DFT results

Fr2TlTaO4 (Imm2), neutral Ta vacancy, 32-atom cell by HSE06 → computed width of the largest electronic gap close to EF 2.503 eV, computed energy separation between the highest filled and lowest empty states 2.503 eV, net magnetic moment of the simulation cell (spin only) 5 μ_B, highest spin moment of any atom 1.486 μ_B
In2AlPAs2 (I-4m2) by HSE06 → computed width of the largest electronic gap close to EF 1.413 eV, computed energy separation between the highest filled and lowest empty states 1.413 eV
Sb2Se2Te (R3m), Si-for-Te substitution (Si_Te), 14.3% Si by HSE06+D3(BJ) → computed width of the largest electronic gap close to EF 0.339 eV, computed energy separation between the highest filled and lowest empty states 0.265 eV
delafossite silver indium oxide (R-3m) by Hartree-Fock → computed width of the largest electronic gap close to EF 9.701 eV, computed energy separation between the highest filled and lowest empty states 9.701 eV [expt.: band gap = 2.05 eV (3-layer polytype, powder, diffuse reflectance)]
YAgSSe (P21), P-for-Se substitution (P_Se), 1 in 8 by HSE06 → computed width of the largest electronic gap close to EF 1.673 eV, computed energy separation between the highest filled and lowest empty states 0.000 eV
CaWO4 (P2/c), Ag substituting for Ca, 1 in 4 by DD-RSH-CAM (remark: doubtful) → computed width of the largest electronic gap close to EF 3.188 eV
Rb2PdH4 (I4/mmm), Cs-for-Rb substitution (Cs_Rb), 1 in 8 by HISS → computed width of the largest electronic gap close to EF 4.300 eV, computed energy separation between the highest filled and lowest empty states 4.300 eV
scheelite-type barium molybdate by WC → computed width of the largest electronic gap close to EF 4.217 eV, computed energy separation between the highest filled and lowest empty states 4.217 eV [expt.: optical gap = 4.47 eV (scheelite, powder, ball-milled 30 min at 850 rpm, crystallite size 27 nm, UV-Vis absorption)]
In3AlAs2Sb2 (Pmm2), Si-for-As substitution (Si_As) (next to 4 In), 1 in 8 by HSE06 → computed width of the largest electronic gap close to EF 0.431 eV, computed energy separation between the highest filled and lowest empty states 0.000 eV
SiBiTe3, free-standing 2D crystal by sX-LDA → computed width of the largest electronic gap close to EF 1.631 eV, computed energy separation between the highest filled and lowest empty states 1.631 eV
Cs3CoCl5 (I4/mcm) by HSE06 → computed width of the largest electronic gap close to EF 4.660 eV, computed energy separation between the highest filled and lowest empty states 4.660 eV, highest spin moment of any atom 2.631 μ_B [expt.: ordered moment = 3.2 μB (tetragonal, for Co, neutron diffraction)]
K2NaFeO3 (Cmme), As substituting for O (next to 1 Fe), 1 in 12 by DD-PBE0 → computed width of the largest electronic gap close to EF 1.869 eV, computed energy separation between the highest filled and lowest empty states 1.869 eV, net magnetic moment of the simulation cell (spin only) 1 μ_B, highest spin moment of any atom 3.849 μ_B